[r²SCAN] zinc sulfide (P3m1, No. 156), ε_[1-100] = +1.6%, uniaxial: cell length a = 3.849 Å, lattice parameter c = 31.03 Å, density = 4.111 g/cc, average nearest-neighbor distance = 2.335 Å, min. S–1NN distance = 2.333 Å, longest center-to-vertex distance in the S coordination polyhedron = 2.348 Å [measured: unstrained ZnS (wurtzite, P63mc): density 4.0859 g/cm³ (298 K, X-ray diffraction)]
[GGA-PBEsol] InAlP2 (P-4m2, No. 115): Voigt–Reuss–Hill shear modulus = 37.98 GPa, modulus of elasticity (Hill average) = 97.77 GPa, single-crystal elastic constant C11 = 136.3 GPa, single-crystal elastic constant C12 = 35.41 GPa, single-crystal elastic constant C13 = 59.49 GPa
[GGA-PBE] K2TaNbO6 (R3m, No. 160), biaxially strained by -2.25% in the (0001) plane, cell otherwise fixed: computed lowest direct band-gap energy E_dir = 1.767 eV
[GGA-PBE] HfPtSi2 (Pmma, No. 51): cell volume per atom = 16 Å³/atom
[GGA-PBE] w-boron nitride (P6_3mc, No. 186): Voigt–Reuss–Hill shear modulus = 381.9 GPa, modulus of elasticity (Hill average) = 853.2 GPa, single-crystal elastic constant C11 = 922.8 GPa, single-crystal elastic constant C12 = 128.8 GPa, single-crystal elastic constant C13 = 57.92 GPa [measured: BN (phase not stated): Young's modulus 33.8 GPa (ceramic, 298 K, perpendicular to grain); BN (zincblende, F-43m): shear modulus 399 GPa (single crystal, Brillouin scattering)]
[vdW-DF-cx] titanium dioxide-II, -3% (010) biaxial strain: cell volume per atom = 10 Å³/atom [measured: unstrained TiO2 (P42/mnm): volume 10.39 Å³/atom (300 K, diffraction)]
[SevenNet-l3i5 (machine-learned potential)] ZrTa2Si6 (C222, No. 21), -0.8% (010) biaxial strain: cell volume per atom = 15 Å³/atom
[SevenNet-0 (machine-learned potential)] HfZrPt6B (P4mm, No. 99): cell volume per atom = 16 Å³/atom
[PW91] Si2CO6 (C222, No. 21) (remark: doubtful): hole effective mass (harmonic mean over directions) = 2.475 m₀
[GGA-PBEsol] rutile-type zirconia: computed lowest direct band-gap energy E_dir = 3.587 eV [measured: ZrO2 (monoclinic, P21/c): smallest direct gap 5.3 eV (electron energy loss spectroscopy)]
[GGA-PBEsol] MnFePtCo (P4mm): DOS within ~0.2 eV of E_F = 0.725 states/eV per atom, mean Fermi velocity ⟨v_F⟩ = 3.028 10⁵ m/s, spin polarization ratio near the Fermi energy = -53.73 %, maximum site-projected spin moment = 3.449 μ_B
[DFT-LDA] SnSeTe, sheet, +2.4% biaxial strain in its plane (remark: doubtful): workfunction = 5.4 eV